{"compound": "InTe", "space_group": "P-6m2, #187", "method": "DFT-LDA", "remark": "doubtful: the gap is so narrow that the bands may be crossed or inverted", "calculated direct band gap [eV]": 0.113, "observed": "InTe (I4/mcm): band gap 0.22 eV (polycrystal, optical absorption)"}